{"formula": "RePdO4", "sg": "P2_1/c", "xc": "r2SCAN", "remark": "doubtful", "formation energy [eV/atom]": -1.18}
{"formula": "dimanganese trisulfide (Mn2S3)", "sg": "R-3c", "xc": "PBEsol", "volume [Å³/atom]": 14.5}
{"formula": "MgZn4S4Se", "sg": "Imm2", "xc": "PBEsol", "formation energy [eV/atom]": -0.89}
{"formula": "Mg2BO3F", "sg": "R-3c", "xc": "PBEsol", "volume [Å³/atom]": 16.0, "experiment": "Mg2BO3F (Pnma): volume = 9.69 Å³/atom (diffraction)"}
{"formula": "InAlWSe6", "sg": "P-31c", "xc": "LDA", "remark": "doubtful: it includes the strain energy of another functional's geometry", "formation energy [eV/atom]": -0.34}
{"formula": "Bi2GeO5", "sg": "Cmc2_1", "case": "-3.6% uniaxial strain parallel to [010]", "xc": "mBJ", "calculated smallest direct gap [eV]": 3.970, "experiment": "Bi2GeO5 (orthorhombic, Cmc21): optical gap = 3.35 eV (powder, nanostructure, from absorption edge near 370 nm, nanosheet microflowers, UV-vis diffuse reflectance)"}
{"formula": "CoPd5", "sg": "Cmmm", "xc": "PET-OMat-S (machine-learned potential)", "bulk modulus [GPa]": 155}
{"formula": "Ta3MnFe2", "sg": "P4/mmm", "xc": "PBEsol", "bulk modulus [GPa]": 247}
{"formula": "LiYbCd", "sg": "P-6m2", "xc": "r2SCAN", "volume [Å³/atom]": 25.0}
{"formula": "Nb3Ru4Al", "sg": "R-3m", "xc": "r2SCAN", "volume [Å³/atom]": 15.1}
{"formula": "SrCdTi2N4", "sg": "P4mm", "xc": "r2SCAN", "volume [Å³/atom]": 13.8}
{"formula": "TiIr2Ni", "sg": "I-4m2", "xc": "SevenNet-0 (machine-learned potential)", "shear modulus (Hill average) [GPa]": 49.99, "Young's modulus (Hill average) [GPa]": 139.9, "elastic constant C11 [GPa]": 275.1, "elastic constant C12 [GPa]": 238.8, "elastic constant C13 [GPa]": 201.9, "elastic constant C33 [GPa]": 261.8}
{"formula": "Cu2CdSnS2Se2", "sg": "P1", "case": "ordered P1 structure with 50% unlike-atom pairs", "xc": "PBE0", "remark": "doubtful: it includes the strain energy of another functional's geometry", "energy relative to the C2 order [meV/atom]": 21.60}
{"formula": "MgBi2N", "sg": "P6_3/mmc", "xc": "SevenNet-0 (machine-learned potential)", "lowest optical phonon at the zone centre (negative if imaginary) [cm⁻¹]": -349.6}
{"formula": "C5H9Br4Hg2NO2", "sg": "P1", "xc": "rVV10", "remark": "doubtful: the cell isn't fully relaxed", "lowest optical phonon at the zone centre (negative if imaginary) [cm⁻¹]": 19.95}
{"formula": "Ti3Te", "sg": "Pm-3n", "xc": "PET-MAD-S 1.6 (machine-learned potential)", "longitudinal speed of sound in a polycrystal [km/s]": 5.432, "transverse speed of sound in a polycrystal [km/s]": 2.905, "elastic Debye temperature [K]": 373.9}
{"formula": "Zn2CrAl3O8", "sg": "R-3m", "xc": "revTPSS", "net magnetic moment [μB/atom]": 0.21}
{"formula": "Y2Mn3CoSi4", "sg": "P-4m2", "xc": "LDA", "net magnetic moment [μB/atom]": 0.44}
{"formula": "Pb5CdSeTe5", "sg": "P3m1", "case": "biaxial ε∥ = -2.4%, (0001) plane", "xc": "SCAN+rVV10", "hole mass (harmonic mean over directions) [m_e]": 0.165}
{"formula": "SnCdSeTe", "sg": "P6_3mc", "case": "with the lattice vectors of SnZnSeTe", "xc": "AK13", "hole mass (harmonic mean over directions) [m_e]": 0.450}
{"formula": "AgCu4Mg3Zn", "sg": "Fmm2", "xc": "HSE06", "remark": "doubtful: it includes the strain energy of another functional's geometry", "formation energy [eV/atom]": -0.05}
{"formula": "Hf5Ga2B3", "sg": "R-3m", "xc": "MACE-MPA-0 (machine-learned potential)", "elastic constant C44 [GPa]": 92.91, "Poisson's ratio (Hill average)": 0.252, "longitudinal speed of sound in a polycrystal [km/s]": 4.246, "transverse speed of sound in a polycrystal [km/s]": 2.445, "elastic Debye temperature [K]": 315.0}
{"formula": "Sb2RuFeO6", "sg": "Cm", "xc": "BLYP", "net magnetic moment [μB/atom]": 0.55}
{"formula": "Pu2C3-type diyttrium tricarbide", "case": "-1% uniaxial strain parallel to [110]", "xc": "PBEsol", "density of states within about 0.4 eV of the Fermi level [states/eV per atom]": 0.339, "energy relative to the unstrained cell [meV/atom]": 0.327, "uniaxial stress, positive in tension [GPa]": -1.045}